Calculated properties

DFT (LDA) gives Ti$_3$Cu$_2$Al (space group P4/mmm) a near-Fermi-level density of states (DOS, window half-width ≈ 0.4 eV) of 1.061 states/eV per atom.
BEEF-vdW predicts that NiSe$_6$F$_2$ (space group C2/m) has a m$_e$* of 1.17 m0.
WC gives Ca$_3$Zn$_2$Ge$_4$ (space group C2/m) (remark: doubtful: it includes the strain energy of another functional's geometry) a formation energy per atom of -0.55 eV atom⁻¹.
HISS gives a thin film exposing the (101) face of TaAu (film thickness ~12 Å, {111}-oriented with respect to the parent cubic axes, Zr in place of the outermost Ta) a calculated band gap of 0.00 eV.
DFT-r2SCAN predicts that a (100) slab of Sr$_2$CaZn$_9$ (space group C2/m) (film thickness 9.0 Å) (remark: doubtful) has a near-Fermi-level density of states (DOS, window half-width ≈ 0.2 eV) of 0.508 states/eV per atom.
SCAN+rVV10 predicts that a (100) slab of CaPtGe (space group Imm2) (film thickness 10.8 Å) has an E$_{vac}$ − E$_F$ of 3.73 eV.
HSE12 gives a (010) slab of InAl$_4$As$_3$Sb$_2$ (space group Cm) (film thickness 6.3 Å) a calculated direct band gap of 1.208 eV.
vdW-DF-C09 gives a (100) slab of HfPt$_2$Si$_2$ (space group I4/mmm) (film thickness 3.9 Å) a near-Fermi-level density of states (DOS, window half-width ≈ 0.2 eV) of 0.423 states/eV per atom.
DFT-HSE06 gives a (110) slab of Ir$_5$CuAl$_4$ (space group P4/mmm) (film thickness 8.4 Å) (remark: doubtful: it includes the strain energy of another functional's geometry) a surface energy γ of 2.49 J m⁻².
HSEsol+SOC gives a (11$\bar{2}$0) slab of PdAuIn (space group R$\bar{3}$m) (film thickness 8.8 Å) an E$_{vac}$ − E$_F$ of 4.47 eV.
DFT-r2SCAN predicts that a neutral Pb-on-Te antisite in Pb3CdSe3Te (space group R3m) (32-atom cell) has an average outward displacement of the defect's nearest neighbors of 0.012 Å and a maximum host-atom displacement of 0.070 Å.
DFT-r2SCAN predicts that Zr replacing Bi (site 1 of 2) in Sr$_2$Bi$_2$O$_5$ (space group P2$_1$/m) (on 1 of 8 sublattice sites) has a substitution energy E$_{sub}$ of -4.41 eV.
r2SCAN+rVV10 predicts that Ta$_2$VO$_6$ (space group C2/m) has a highest spin magnetic moment among all atomic sites of 2.351 μ_B.
DFT-HSE06 gives a (11$\bar{2}$0) slab of NaMgCuF$_6$ (space group P312) (film thickness 7.7 Å) (remark: doubtful: the run may have ended in a false, metastable or unconverged electronic or spin state) a magnetization M of 0.07 μB per atom.
r2SCAN+rVV10 predicts that Ti3TaMo8 (space group Immm) has a near-Fermi-level density of states (DOS, window half-width ≈ 0.4 eV) of 0.731 states/eV per atom.
DFT-PBEsol gives a (11$\bar{2}$0) slab of Sc$_2$TeS (space group R3m) (film thickness 3.8 Å) an E$_{vac}$ − E$_F$ of 3.74 eV.
DFT-PBEsol gives the (11-20) surface of Hf3ZrBi2As2 (space group P3m1) (5.9 Å film) an E$_{vac}$ − E$_F$ of 4.09 eV.
DFT-HSE06 predicts that Ba$_4$S$_3$O (space group P$\bar{4}$3m) has a formation energy per atom of -2.14 eV atom⁻¹.
PET-OMAD-S (machine-learned potential) predicts that BaAu$_2$SiSe$_4$ (space group I222) has a VRH shear modulus G of 7.35 GPa, a VRH Young's modulus of 20.53 GPa, a ν$_H$ of 0.396, a v$_L$ (polycrystal) of 2.485 km s⁻¹, a polycrystalline shear wave velocity of 1.033 km s⁻¹ and a Θ$_D$ (elastic) of 116.9 K.
DFT-HSE06 predicts that Fe replacing Pt (5-fold site) in Sr$_3$Pt$_4$Ga$_7$ (space group P$\bar{1}$) (on 1 of 8 sublattice sites) (remark: doubtful) has a substitution energy E$_{sub}$ of 2.61 eV.
DD-r2SCANH gives a neutral Nb interstitial in Cs$_5$Nb$_2$S$_4$Br$_9$ (space group Immm) (calculated in a cell of 40 atoms) a calculated largest eigenvalue gap in the neighborhood of the Fermi level of 2.541 eV, a calculated electronic gap between occupied and empty levels of 2.541 eV, a net spin magnetization integrated over the cell of 1 μ_B and a highest spin magnetic moment among all atomic sites of 0.584 μ_B.
DFT-HSE06 gives a neutral Al-on-Co antisite in Co2AlGe (space group P4/mmm) (32-atom cell) a near-Fermi-level density of states (DOS, window half-width ≈ 0.4 eV) of 0.274 states/eV per atom.
DFT-r2SCAN gives the (10-11) surface of Fe8Al3 (space group R-3m) (6.9 Å film) an E$_{vac}$ − E$_F$ of 4.12 eV.
rev-vdW-DF2 predicts that the (0001) surface of V (space group Im-3m) (10.6 Å film) has an E$_{vac}$ − E$_F$ of 4.14 eV. In experiments on V (Im-3m), the work function is 4.3 eV.